Simulation summary

MgSrOS (space group R3m, no. 160), under an applied pressure of 16 GPa by HSE06@PBE -> theoretical E<sub>g</sub> (direct) 3.663 eV
hexagonal diamond Si (space group P63/mmc), +2.4% uniaxial strain along [1-100] by GW (G0W0 from PBE) -> theoretical E<sub>g</sub> (direct) 1.302 eV; vs measured: unstrained Si (phase not stated): smallest direct gap = 3.4 eV (4 K)
Sr6SiGeO2 (space group Pmma), +1.6% biaxial strain in the (001) plane by DFT (PBE) -> theoretical E<sub>g</sub> (direct) 0.249 eV
paraelectric SnPS<sub>3</sub> by DFT (PBEsol) -> theoretical E<sub>g</sub> (direct) 1.801 eV
MoWS<sub>2</sub>Se<sub>2</sub> (space group P-6m2, no. 187), +3% (0001) biaxial strain, out-of-plane dimension fixed by HSE06 hybrid DFT -> theoretical E<sub>g</sub> (direct) 0.505 eV; vs measured: MoWS2Se2 (alloy, P63/mmc): optical gap = 1.74 eV (nanostructure, UV-Vis absorbance)
Zn<sub>5</sub>CdS<sub>6</sub> (space group P3m1, no. 156) by DFT (PBE) -> theoretical E<sub>g</sub> (direct) 1.860 eV
Sc2AlN3 (space group C2/m) by DFT-LDA -> theoretical E<sub>g</sub> (direct) 0.863 eV
HfWO5 (space group I4mm) by DFT (PBEsol) -> theoretical E<sub>g</sub> (direct) 1.482 eV
In2PAs (space group P-4m2) by DFT (PBEsol) (remark: doubtful: the gap is so narrow that the bands may be crossed or inverted) -> theoretical E<sub>g</sub> (direct) 0.058 eV
Ga<sub>6</sub>Sb<sub>5</sub>As (space group P3m1, no. 156) by PBE0 (remark: doubtful: the step to a band edge, which was taken from another method's bands, may not hold here) -> theoretical E<sub>g</sub> (direct) 0.767 eV
Al<sub>2</sub>SeS (space group R3m, no. 160), -1.2% biaxial strain parallel to (0001) by PBE+D3(BJ) -> theoretical E<sub>g</sub> (direct) 2.457 eV
SnSSe (space group R3m), +1.6% uniaxial strain along [1-100] by revPBE -> theoretical E<sub>g</sub> (direct) 0.680 eV